With HSE06@PBE, we obtain for trigonal AlGa5N6 (P31m, #157) a computed widest gap in the density of states around E_F of 3.338 eV and a computed electronic gap between occupied and empty levels of 3.338 eV.

Experiment gives BeS (F-43m) a band gap of 5.5 eV. Calculations on B3 BeS with HSE06 hybrid DFT yield a computed widest gap in the density of states around E_F of 4.162 eV and a computed electronic gap between occupied and empty levels of 4.162 eV.

With r2SCAN meta-GGA, we obtain for trigonal ordered WSe1.75Te0.25 (P3m1, #156) a computed widest gap in the density of states around E_F of 0.782 eV and a computed electronic gap between occupied and empty levels of 0.782 eV.

Measurements on undoped La2ZnTiO6 (P21/c) find a band gap of 3.9 eV (powder, diffuse reflectance). Calculations on Ba substituting for La in La2ZnTiO6 (R-3) (1 in 6) with GGA-PBEsol yield a computed widest gap in the density of states around E_F of 3.029 eV and a computed electronic gap between occupied and empty levels of 0.000 eV.

Calculations on rubidium on the potassium site in tetragonal Mg2NaKF6 (P4/mmm, #123) (1 in 4) with PBE+D4 yield a computed widest gap in the density of states around E_F of 6.324 eV and a computed electronic gap between occupied and empty levels of 6.324 eV.

In the lab, Ni3TeO6 (R3) shows an optical gap of 2.6 eV (roughly, the onset of strong interband transitions, at 4.2 and 300 K, from optical transmittance, on a single crystal). With r2SCAN meta-GGA, we obtain for vanadium on the tellurium site in rhombohedral Ni3TeO6 (R3, #146) (1 in 4) (remark: not the ground state) a computed widest gap in the density of states around E_F of 0.937 eV and a computed electronic gap between occupied and empty levels of 0.000 eV.

Calculations on carbon on the nitrogen site (site 6 of 6) in monoclinic Ga5InN6 (Pm, #6) (8.33% C) with HSE06+D3(BJ) yield a computed widest gap in the density of states around E_F of 1.768 eV and a computed electronic gap between occupied and empty levels of 0.000 eV.

With SCAN, we obtain for gallium on the germanium site (site 1 of 2) in tetragonal TiHfGe2O8 (I-4m2, #119) (1 in 4) a computed widest gap in the density of states around E_F of 3.138 eV and a computed electronic gap between occupied and empty levels of 0.000 eV.

With r2SCAN meta-GGA, we obtain for a neutral Ge vacancy (next to 4 Se) in Ge4SSe7 (C2) (36-atom cell) a computed widest gap in the density of states around E_F of 1.771 eV and a computed electronic gap between occupied and empty levels of 1.771 eV.

Calculations on trigonal ZrSiC2 (P3m1, #156) with BLYP yield a computed widest gap in the density of states around E_F of 0.856 eV and a computed electronic gap between occupied and empty levels of 0.856 eV.

With HSE06 hybrid DFT, we obtain for tin on the gallium site (site 3 of 5) in trigonal AlGa5P6 (P3m1, #156) (20% Sn) (remark: doubtful) a computed widest gap in the density of states around E_F of 0.470 eV and a total magnetic moment per cell of 1 μB.

Calculations on the neutral magnesium self-interstitial in tetragonal SnMg2SiN4 (I-4, #82) (32-atom cell) with SCAN yield a computed widest gap in the density of states around E_F of 1.461 eV and a computed electronic gap between occupied and empty levels of 0.942 eV.

Calculations on a neutral Al-on-In antisite in InAlPAs (P3m1) (36-atom cell) with PBE0@PBE yield a computed widest gap in the density of states around E_F of 2.525 eV and a computed electronic gap between occupied and empty levels of 2.525 eV.

With r2SCAN meta-GGA, we obtain for lead on the antimony site in trigonal K2Sb2Al2O7 (P-3m1, #164) (1 in 4) a computed widest gap in the density of states around E_F of 3.025 eV and a computed electronic gap between occupied and empty levels of 0.597 eV.

In the lab, undoped ZnS (8H, P63mc) shows a band gap of 3.83 eV. With DFT-LDA, we obtain for a neutral zinc monovacancy (site 2 of 4) in 8H-ZnS (48-atom cell) (remark: doubtful: the moment doesn't fit the electron count, so bands are partly filled on this k-mesh) a computed widest gap in the density of states around E_F of 1.576 eV and a computed electronic gap between occupied and empty levels of 0.000 eV.

Calculations on a neutral Al interstitial in Al4PAs3 (Amm2) (64-atom cell) with GGA-PBE yield a computed widest gap in the density of states around E_F of 0.506 eV and a computed electronic gap between occupied and empty levels of 0.000 eV.

Calculations on a neutral indium monovacancy in rhombohedral ordered In0.5Ga0.5S (R3m, #160) (28-atom cell) with PBE+D3(BJ) yield a computed widest gap in the density of states around E_F of 0.963 eV and a computed electronic gap between occupied and empty levels of 0.000 eV.

With r²SCANh, we obtain for SnSi7 (P-43m) a computed widest gap in the density of states around E_F of 0.829 eV and a computed electronic gap between occupied and empty levels of 0.829 eV.

Calculations on Al substituting for Zn in CdZnO2 (Pmn21) (1 in 8) with optB88-vdW yield a computed widest gap in the density of states around E_F of 0.229 eV and a computed electronic gap between occupied and empty levels of 0.000 eV.

Calculations on monoclinic ordered Mg0.8Zn0.2S (C2/m, #12) with PBE+D3(BJ) yield a computed widest gap in the density of states around E_F of 1.954 eV and a computed electronic gap between occupied and empty levels of 1.954 eV.

Experimentally, SnSSe (alloy, P-3m1) has a band gap of 1.59 eV (nanostructure, diffuse reflectance). With PBE+D3(BJ), we obtain for Te substituting for Se (site 2 of 3) in SnSSe (P3m1) (1 in 12) a computed widest gap in the density of states around E_F of 0.247 eV and a computed electronic gap between occupied and empty levels of 0.247 eV.

In experiments on undoped Si3N4 (amorphous), the band gap is 5.0 eV (approximate value). With DFT-LDA, we obtain for a neutral Si vacancy in willemite-II Si3N4 (I-43d) (28-atom cell) a computed widest gap in the density of states around E_F of 3.354 eV and a computed electronic gap between occupied and empty levels of 0.000 eV.

In the lab, MgF2 (P42/mnm) shows a band gap of 12.4 eV (reflectance). Calculations on orthorhombic MgF2 (Imma, #74) with HSE06@PBE yield a computed widest gap in the density of states around E_F of 8.560 eV and a computed electronic gap between occupied and empty levels of 8.560 eV.

Experiment gives InP (P63mc) a band gap of 1.42 eV (nanostructure, 300 K, photoluminescence). Calculations on a neutral O interstitial in wurtzite InP (P63mc) (36-atom cell) with HSE06@PBE yield a computed widest gap in the density of states around E_F of 1.336 eV and a computed electronic gap between occupied and empty levels of 1.336 eV.

When Se (P3121) is measured, the band gap is 1.8 eV (hexagonal selenium, quoted experimental value). With PBE0@PBE, we obtain for trigonal Se (P3121, #152) a computed widest gap in the density of states around E_F of 1.647 eV and a computed electronic gap between occupied and empty levels of 1.647 eV.

Calculations on monoclinic WZnO4 with GGA-PBEsol yield a computed widest gap in the density of states around E_F of 2.772 eV and a computed electronic gap between occupied and empty levels of 2.772 eV.

With r2SCAN meta-GGA, we obtain for a neutral indium monovacancy in monoclinic AlIn2Sc2N5 (C2/m, #12) (30-atom cell) (remark: doubtful: the moment doesn't fit the electron count, so bands are partly filled on this k-mesh) a computed widest gap in the density of states around E_F of 1.799 eV and a computed electronic gap between occupied and empty levels of 0.000 eV.

Calculations on a neutral Ti vacancy (site 2 of 2) in Ti2N2ClBr (R3m) (24-atom cell) with HSE06 hybrid DFT (remark: doubtful) yield a computed widest gap in the density of states around E_F of 0.342 eV.

With HSE06 hybrid DFT, we obtain for trigonal GeSi5 (P-3m1, #164) a computed widest gap in the density of states around E_F of 1.185 eV and a computed electronic gap between occupied and empty levels of 1.185 eV.

Calculations on orthorhombic ordered AlP0.75As0.25 (Amm2, #38) (under -1% of biaxial strain in the (001) plane) with BLYP yield a computed widest gap in the density of states around E_F of 1.487 eV and a computed electronic gap between occupied and empty levels of 1.487 eV.

With HSE06 hybrid DFT, we obtain for a neutral oxygen monovacancy (site 3 of 4) in monoclinic Al4LiNa3O8 (C2, #5) (32-atom cell) a computed widest gap in the density of states around E_F of 3.935 eV and a computed electronic gap between occupied and empty levels of 3.935 eV.

Calculations on orthorhombic ScLa3O6 (Amm2, #38) with B3LYP yield a computed widest gap in the density of states around E_F of 5.536 eV and a computed electronic gap between occupied and empty levels of 5.536 eV.